Calculated properties

[DFT-LDA] (110)-oriented Ca4AuSnN2 surface (Amm2, No. 38), 7.1 Å thick layer: calculated energy band gap = 0.00 eV
[HSE06 hybrid DFT] RhPt3Pd3 (R-3), (0001) surface, 9.0 Å film: calculated energy band gap = 0.00 eV
[HISS+SOC] (100)-oriented LaAu2GaSn surface (P4/nmm, No. 129), 4.5 Å thick layer: calculated energy band gap = 0.00 eV
[DFT (PBEsol)] (001)-oriented orthorhombic KCN surface (Pmmn, No. 59), 21.1 Å thick layer: calculated energy band gap = 4.42 eV
[DFT (PBEsol)] (11-20)-oriented HfAuAl surface (P-6m2, No. 187), 11.0 Å thick layer: calculated energy band gap = 0.00 eV
[r2SCAN+rVV10] TiMoSeTe3 (C2/m, No. 12), 2D form, 1 layer thick: calculated energy band gap = 0.00 eV
[HISS] In2Al2P3Sb (Cm, No. 8): calculated energy band gap = 1.38 eV
[mBEEF] (110)-oriented TiMnIrZn surface (F-43m, No. 216), 4.2 Å thick layer (remark: doubtful): calculated energy band gap = 0.00 eV
[HISS] (100)-oriented TiMoVO6 surface (P42nm, No. 102), 9.4 Å thick layer: calculated energy band gap = 0.96 eV
[HSE12+SOC] PbSe (P63/mmc), (10-10) surface, 7.3 Å film: calculated energy band gap = 1.07 eV [experiment: bulk PbSe (phase not stated): band gap 0.27 eV (bulk)]
[HSE06 hybrid DFT] La2Zr3Zn2, (11-20)-oriented film, approximately 8 Å thick, indexed in the ordered unit cell, with Y on the outermost La sites: calculated energy band gap = 0.00 eV
[r2SCAN meta-GGA] (11-20)-oriented CaIn2 surface (P63/mmc, No. 194), 7.3 Å thick layer: calculated energy band gap = 0.00 eV
[HSE06+D3] Hf2PtSe3Te3 (Cm, No. 8), 2D form, 2 ML (remark: doubtful: the cells may differ in a second way, such as a distortion that only some of them made, so their differences needn't come from the stated change): calculated energy band gap = 0.81 eV
[HSE06 hybrid DFT] (010)-oriented ScInAlN3 surface (C2/c, No. 15), 4.7 Å thick layer: calculated energy band gap = 0.00 eV
[HSE06 hybrid DFT] W2MoVO8, (010)-oriented film, film thickness ~10 Å, plane indexed on the ordered lattice (remark: doubtful): calculated energy band gap = 0.00 eV
[HSE06 hybrid DFT] Cu2GeS3 (Fdd2), (010) surface, 5.6 Å film: calculated energy band gap = 0.70 eV [experiment: bulk Cu2GeS3 (Cc): band gap 1.65 eV (powder, 295 K, quantum-efficiency edge)]
[HSE06 hybrid DFT] SmTlS2 (R-3m, No. 166): calculated energy band gap = 0.00 eV
[N12-SX] CdHg2S2Se (Cmc21), (010) surface, 7.3 Å film: calculated energy band gap = 1.80 eV
[r2SCAN meta-GGA] Cd2Zn3S5 (C2), (100) surface, 13.2 Å film: calculated energy band gap = 1.55 eV
[r2SCAN+SOC] WPd5Cu4 (P4/mmm), (101) surface, 11.0 Å film: calculated energy band gap = 0.00 eV
[DFT (PBEsol)] Hf4FeGa (P4/mcc, No. 124): calculated energy band gap = 0.00 eV
[HSE06 hybrid DFT] SrPbH6 (R-3, No. 148) (remark: doubtful): calculated energy band gap = 0.28 eV
[HSE06 hybrid DFT] (100)-oriented Cu5In surface (Cmmm, No. 65), 3.8 Å thick layer: calculated energy band gap = 0.00 eV
[HISS+SOC] Rb2NiSb2 (Cmcm), (100) surface, 11.0 Å film (remark: doubtful: the gap is so narrow that the bands may be crossed or inverted): calculated energy band gap = 0.11 eV